r²SCAN gives N₄YZr₃ [Pm3̄m, cubic] an elongation of the equilibrium morphology of 1, a particle flatness (Wulff model) of 1, a relative area of the most exposed facet family in the Wulff construction of 100 %, a mean surface energy of the equilibrium morphology of 1.368 J m⁻², a nanoparticle formation energy (size 5 nm) of -1.752 eV per atom and a degree of sphericity of the equilibrium crystal habit of 0.81. r²SCAN predicts that GeLuTa [P4/nmm, tetragonal] has a mean energy for a set of vacant lattice sites of 2.59 eV. r²SCAN gives the (112̄0) surface of OsTa₂V₃ [R3̄m, rhombohedral] a surface energy per unit area of 3.28 J m⁻². r²SCAN gives TiW8 [R-3] (slab: large) a H₂O adsorption energy (r2SCAN) of -0.85 eV, a NH₃ adsorption energy (r2SCAN) of -1.12 eV and a r²SCAN relative adsorption energy ΔΔE_ads(H₂O − NH₃) of 0.262 eV. r²SCAN predicts that CaPt4Ga2 [I4/mmm] has a bulk modulus B_0 of 159 GPa. an optimally tuned hybrid with spin-orbit coupling predicts that GeI2F2 [C2/c] has a calculated band gap E_g of 4.93 eV. r2SCAN+U predicts that BiDy₂FeO₇ [Imma, orthorhombic] has a bulk modulus B_0 of 176 GPa. Measurements on CdSe0.8Te0.2 (alloy, P63mc) find a band gap of 1.56 eV (film, optical absorption). HSE06 gives Cd₅Se₄Te [I4̄m2, tetragonal] a calculated band gap E_g of 1.34 eV. r²SCAN gives CuSn₃Sr₂ [Fmmm, orthorhombic] a modulus of rigidity of 29 GPa and a Young's modulus E of 72 GPa. G0W0 with the Bethe-Salpeter equation (from r2SCAN) predicts that HfSiO₄ (hafnium orthosilicate) [I4₁/amd, tetragonal] has a lowest direct excitonic transition energy from G₀W₀ and the Bethe–Salpeter equation of 7.44 eV and a calculated excitonic binding energy entering the optical bandgap of 1.20 eV. r²SCAN predicts that the (111) surface of C₂N₃Ti₈ [C2/m, monoclinic] has a surface energy per unit area of 2.26 J m⁻². r2SCAN for the defects, against the other code's G0W0 band edges predicts that LaYO2(O2) [Cm] has a p-type doping limit above the G0W0 VBM of 0.67 eV. the study of a defect in DD-RSH-CAM (in r2SCAN+rVV10's lattice) predicts that a Cd vacancy (V_Cd) in CdHg₂S₃ [Cc, monoclinic] has a depth of the defect donor level below the conduction band edge (DD-RSH-CAM functional) of 0.36 eV. r2SCAN+rVV10 gives the (133) surface of Al₂Au₆Cu [Fmmm, orthorhombic] a work function φ of 5.03 eV. r2SCAN+rVV10 predicts that CClF₃ (R-13) [Cmc2₁, orthorhombic] has a self-trapped hole level depth of 1.86 eV, a self-trapping energy of the hole polaron of 0.59 eV and an energy barrier for small-polaron hopping of holes of 0.077 eV. r²SCAN predicts that Sc6SbSe5 [C2/m] has an atomic volume of 21.2 Å³ per atom. r²SCAN gives half-Heusler BiHoNi a ρ_calc of 10.92 g/cm3 and an energy relative to the most stable decomposition products of -49 meV/atom. optB86b-vdW gives ilmenite-type ZnGeO3 [R-3] an enthalpy of formation of -1.71 eV per atom. r²SCAN predicts that B₂Ir₃Nd [P6/mmm, hexagonal] has an atomic volume of 13.7 Å³ per atom. r2SCAN, against HSE06's band edges gives N on As's site in BeZnSn2As4 [I-4] an energy of the defect's acceptor level (E_VBM = 0) of 1.14 eV and a deepest defect level measured from the nearest band edge of 0.01 eV. r²SCAN gives the (112̄3) surface of Lu₂MgNi₉ [R3m, rhombohedral] a surface energy per unit area of 2.13 J m⁻². r²SCAN gives the (331) surface of NbIrZn [F-43m] a surface energy per unit area of 1.18 J m⁻². r²SCAN predicts that the (100) surface of Al₂CV₃ [P4₁32, cubic] has a work function φ of 4.11 eV. a search for hops corrected in HSE06 (with a learned potential, which alone relaxed some or all structures) predicts that Ba3Hf2O7 [I4/mmm] (ion: O, by: vacancy, directions: 1) has a HSE06 migration energy for vacancy-mediated O diffusion along the most favorable pathway of 0.72 eV. r²SCAN gives AlNb₆Ta [Pm3̄, cubic] an enthalpy of formation of -0.14 eV per atom. Measurements on ReSi2 (I4/mmm) find a formation enthalpy of -90.4 kJ/mol, or -0.312 eV/atom (tetragonal, 298 K, uncertainty 31.4 kJ/mol). r2SCAN+rVV10 gives C11b rhenium disilicide an enthalpy of formation of -0.17 eV per atom. r²SCAN gives the (331) surface of Au₂InPr [Fm3̄m, cubic] a surface energy per unit area of 0.95 J m⁻². the study of a defect (r2SCAN, along one configuration coordinate) predicts that Ag on Mg's site in MgS [F-43m] has a defect emission linewidth (FWHM) at T = 300 K of 0.37 eV and a Huang-Rhys factor of the defect of 9.5. r²SCAN gives the (110) surface of CaHgCd2 [Cmcm] a surface energy per unit area of 0.60 J m⁻². RPBE predicts that the (112) surface of LaPd2Ga2 [P4/nmm] has a H adsorption energy (RPBE) of -0.19 eV. RPBE predicts that the (100) surface of rock-salt holmium phosphide has a N adsorption energy (RPBE) of 1.25 eV. r2SCAN+rVV10 gives the (110) surface of Pb2MgTeO6 [Fm-3m] (remark: about 1.2 eV less on a face of like energy; the crystal distorts in a learned potential) an EA (semi-local DFT) of 3.16 eV and an ionization energy (IE) calculated with a semilocal XC functional of 6.56 eV.